Simulation summary

| Crystal | Space group | Case | experimental value | Functional | Remark | Result |
|---|---|---|---|---|---|---|
| GeSiO4 | Cmmm | -2.4% uniaxial strain along [100] | - | PBE | without LO-TO splitting | highest Γ-point phonon frequency 874 cm⁻¹ |
| ordered Mg0.5Zn0.5O | #115 | +0.5% (001) biaxial strain | - | PBE | - | ΔE vs. the undeformed cell 0.165 meV/atom; average of the two in-plane principal stresses (tension taken as positive) 0.485 GPa |
| cubic HfO2 | #225 | - | HfO2 (P21/c): shear modulus 109.2 GPa (powder, sonic resonance at room temperature); HfO2 (phase not stated): Young's modulus 220 GPa, Poisson's ratio 0.2 | PET-OMat-S (machine-learned potential) | - | arithmetic mean of the Voigt and Reuss shear moduli 116.3 GPa; Hill Young's modulus E_H 301.6 GPa; second-order elastic constant C11 559.4 GPa; second-order elastic constant C12 91.23 GPa; second-order elastic constant C44 69.82 GPa; Poisson's ratio (Hill) 0.297 |
| Ga4InBN6 | #156 | - | - | HSE06@PBE | - | theoretical minimum direct band gap 2.009 eV |